Calculations on KIBrCl [#12] with HSE yield a computed least direct gap of 2.74 eV.
Calculations on BiCdO2Cl [#11] with HSE yield a computed least direct gap of 4.28 eV.
Calculations on RuP8 [#12] with r2SCANh yield a computed least direct gap of 0.77 eV and a density of 3.65 g/cm³.
In experiments on SrZn2N2 (P-3m1), the band gap is 1.6 eV (powder). With HSE, we obtain for SrZn2N2 [P-3m1] a computed least direct gap of 1.72 eV.
Calculations on ZnInPS [#160] with HSE yield a computed least direct gap of 1.68 eV, a density of 4.37 g/cm³ and an energy above competing phases of 64 meV/atom.
With r2SCANh, we obtain for RbTlI6 [#31] a computed least direct gap of 2.56 eV, a computed band gap with spin-orbit coupling of 2.30 eV and a density of 4.99 g/cm³.
With HSE, we obtain for zirconium nitride iodide [#15] a computed least direct gap of 2.59 eV.
Calculations on Ca2SnSe4 [#65] with HSE yield a computed least direct gap of 1.19 eV.